DFT results

[MS2] orthorhombic KCN (potassium cyanide) in Pmmn: bulk modulus = 16 GPa; vs measured: KCN (cubic, Fm-3m): bulk modulus 14.3 GPa (single crystal, 298 K, derived from single-crystal elastic constants)
[DFT (PBE)] cubic Pd2HfIn in Fm-3m: volume = 18 Å³/atom
[RPBE] Nd3Ni13B2 in P6/mmm (remark: 4f moments left out): spin moment of Ni = 0.33 μB
[BEEF-vdW] rhombohedral titanium trifluoride: calculated band gap = 0.0 eV
[diffusion Monte Carlo] cubic K2S (potassium sulfide) in Fm-3m, based on the r²SCAN-rVV10 crystal structure: cohesive energy = 2.88 eV per atom; vs measured: cohesive energy 2.89 eV per atom (heats of formation)
[revTPSS] ilmenite-type magnesium metasilicate: isotropic shear modulus = 127 GPa, isotropic Young's modulus = 314 GPa, isotropic Poisson's ratio = 0.240, elastic constant C11 = 439 GPa, elastic constant C12 = 147 GPa, elastic constant C13 = 78.5 GPa; vs measured: shear modulus 132 GPa (ilmenite structure, 298 K, isotropic average), Poisson's ratio 0.24 (akimotoite), C11 472 GPa (ilmenite structure, 298 K), C12 153 GPa (single crystal, Brillouin spectroscopy at room conditions), C13 70 GPa (ilmenite, single crystal); MgSiO3 (phase not stated): Young's modulus 90 GPa (ceramic)
[MS2] smithsonite (zinc carbonate) in R-3c: volume = 9 Å³/atom; vs measured: volume 9.39 Å³/atom (diffraction)
[SCAN] rutile zinc fluoride in P42/mnm (remark: without LO-TO splitting): highest zone-center phonon frequency = 516 cm-1; vs measured: highest zone-centre phonon 522 cm⁻¹ (rutile, single crystal, B2g, Raman)
[PBE0] L12 LuPt3 in Pm-3m: lattice constant a = 4.049 Å; vs measured: a = 4.027 Å (X-ray powder diffraction)
[DD-RSH-CAM with spin-orbit coupling] tetragonal BaCuSeF in P4/nmm, r2SCAN-optimized structure: calculated least direct gap = 3.32 eV; vs measured: optical gap 3.0 eV (at about 300 K)
[DFT (PBEsol)] A15 trivanadium silicide in Pm-3n: elastic constant C33 = 248 GPa, elastic constant C44 = 75.0 GPa, elastic constant C66 = 75.0 GPa; vs measured: C44 77.1 GPa (single crystal, 77 K, ultrasonic)
[DFT (PBE)] argyrodite Ag8GeS6 (remark: it relaxed far from the starting structure): volume = 21 Å³/atom; vs measured: volume 19.99 Å³/atom (diffraction)